First-principles data

Calculations on LaRh2As2 (P4/nmm, No. 129) with r2SCAN yield a magnetic moment of 0.00 μB per atom.

Calculations on YAu2Cd (Fm-3m) with r2SCAN yield a bulk modulus of 98 GPa.

With r2SCAN, we obtain for Cu2ZnO2 (P41212, No. 92) a magnetic moment of 0.00 μB per atom.

With r2SCAN, we obtain for Li3Ni4MnO8 (I4/mmm, No. 139) a formation energy of -1.62 eV per atom.

With r2SCAN, we obtain for ScW4B5 (Cmcm, No. 63) a bulk modulus of 307 GPa.

Calculations on Cu4MnTe4 (I-42m, No. 121) with r2SCAN yield a density of 6.46 g/cm³, an energy above competing phases of 15 meV/atom, a cohesive energy of 3.28 eV/atom and a states at Fermi level of 0.47 per eV per atom.

With r2SCAN, we obtain for HoThSe2 (R-3m, No. 166) (remark: 4f moments left out) a magnetic moment of 0.00 μB per atom.

Calculations on MoBP (P63mc, No. 186) (without spin polarization) with r2SCAN yield a volume of 11.7 Å³ per atom.

With r²SCAN+rVV10, we obtain for RuP4 (C2221, No. 20) a volume of 15.4 Å³ per atom. When RuP4 (P-1) is measured, the volume is 15.44 Å³/atom (diffraction).

With r²SCAN+rVV10, we obtain for PtPb2 (Fm-3m, No. 225) a magnetic moment of 0.00 μB per atom.

Calculations on LiCuFe2TeS3 (P2221, No. 17) with r2SCAN yield a formation energy of -0.62 eV per atom.

Calculations on Rh3HgPbS2 (R-3m, No. 166) with r2SCAN yield a formation energy of -0.39 eV per atom.

With r2SCAN, we obtain for LiBeBN2 (Cmme) a magnetic moment of 0.00 μB per atom.

Calculations on Fe3Cr3S8 (R-3m) with r2SCAN yield a magnetic moment of 0.29 μB per atom.

With PBE, we obtain for Lu2Ag2In (P4/mbm, No. 127) a magnetic moment of 0.00 μB per atom.

With r²SCAN+rVV10, we obtain for KTaS3 (Cc, No. 9) a volume of 25.7 Å³ per atom.

Calculations on GdRu6SnC2 (Fm-3m, No. 225) with r2SCAN yield a density of 10.87 g/cm³, an energy above competing phases of 115 meV/atom, a cohesive energy of 6.09 eV/atom and a states at Fermi level of 0.46 per eV per atom.

With r²SCAN+rVV10, we obtain for NbCl4 (C2/m, No. 12) a volume of 24.3 Å³ per atom. As measured, it has a volume of 24.57 Å³/atom (diffraction).

With r2SCAN, we obtain for Cu2BeSiSe4 (I-4, No. 82) a density of 5.07 g/cm³, an energy above competing phases of 3 meV/atom and a cohesive energy of 3.81 eV/atom.

With HSE06, we obtain for SrAgAs (P63/mmc, No. 194) a calculated least direct gap of 0.36 eV.

Calculations on Ba2PbI6 (P-3, No. 147) with vdW-DF-cx yield a calculated band gap of 2.29 eV.

With r2SCAN, we obtain for Na2Al2Sb2O7 (P-3, No. 147) a magnetic moment of 0.00 μB per atom.

With HSE06, we obtain for ZrP2S6 (P42/m) a calculated least direct gap of 2.82 eV.

Calculations on Cs2HgO2 (I4/mmm, No. 139) with HSE06 yield a calculated least direct gap of 3.64 eV.